DFT results

HSE gives the NiIrO4(001) surface (space group P2/c, no. 13) (10.0 Å thick film) (remark: doubtful) a theoretical band gap of 0.59 eV.
SOGGA11 predicts that Nb22TiTa (space group C2/m, no. 12) has a theoretical band gap of 0.00 eV.
r²SCAN gives the In3Au2IrY3(10-10) surface (space group P-62m, no. 189) (19.8 Å thick film) a theoretical band gap of 0.00 eV.
HSE predicts that the TaZr2SiC4(11-20) surface (space group P3m1, no. 156) (6.8 Å thick film) has a theoretical band gap of 0.44 eV.
HISS gives the Rh2LaP2(100) surface (space group P4/nmm, no. 129) (6.2 Å thick film) a theoretical band gap of 0.00 eV.
HSE predicts that the FeLa2Ge4(010) surface (space group Amm2, no. 38) (8.7 Å thick film) has a theoretical band gap of 0.00 eV.
r²SCAN gives Co2ScBSi (space group I4mm, no. 107) a theoretical band gap of 0.00 eV.
HISS gives the (001) surface of BaTeS3 (space group Pnma) (22.0 Å film) a theoretical band gap of 3.17 eV.
HSE predicts that the PbCsCl2Br(101) surface (space group P4/mbm, no. 127) (9.4 Å thick film) has a theoretical band gap of 4.02 eV. As measured, bulk PbCsCl2Br (alloy, Pnma) has a band gap of 2.88 eV.
r²SCAN gives a film with its surfaces parallel to the (010) planes of Mo2V (~11 Å thick ({110} of the parent cubic lattice)) a theoretical band gap of 0.00 eV.
HSE06+D3(BJ) gives a two-dimensional crystal of Sn2NbS6 (space group P-31m, no. 162) (1 layer thick) a theoretical band gap of 0.00 eV.
N12-SX predicts that the HgSbP(11-20) surface (space group P3m1, no. 156) (3.8 Å thick film) has a theoretical band gap of 1.15 eV.
HSEsol gives the LaRbSe2(11-20) surface (space group R-3m, no. 166) (8.8 Å thick film) a theoretical band gap of 3.03 eV.
EV93 gives the (010) surface of Rb2Li2PbO4 (space group C2/m) (3.4 Å film) a theoretical band gap of 1.42 eV.
HSE gives the Ir6TiMg5(001) surface (space group Immm, no. 71) (6.5 Å thick film) a theoretical band gap of 0.00 eV.
HSE06+D3(BJ) predicts that Ti2HfTe4Se2 (space group C2/c, no. 15) has a theoretical band gap of 0.00 eV.